PET-MAD-S 1.6 (machine-learned potential) gives CdBe4S4Se (R3m, no. 160) a mean atomic volume of 17 Å3/atom. rVV10 predicts that 4Hb-TaS2 (P63/mmc, no. 194) (+1% biaxial strain in the (0001) plane, other dimensions held) (remark: without LO-TO splitting) has a highest-frequency Γ mode without LO–TO splitting of 374 cm^-1. When unstrained TaS2 (2H, P63/mmc) is measured, the highest zone-centre phonon is 404 cm⁻¹ (single crystal, 300 K, Raman spectroscopy). hybrid DFT (HSE06) gives ScNb2Mn3 (P4/mmm, no. 123) (at 2 GPa) (remark: doubtful: the run may have ended in a false, metastable or unconverged electronic or spin state) a net magnetization of 0.6 μ_B/atom. PET-OMAD-S (machine-learned potential) predicts that Al2NP (Pmn21, no. 31) (+3% biaxial strain in the (001) plane, other dimensions held) has a strain-induced change in total energy of 24.42 meV per atom and a ⟨σ∥⟩ (tension positive) of 8.408 GPa.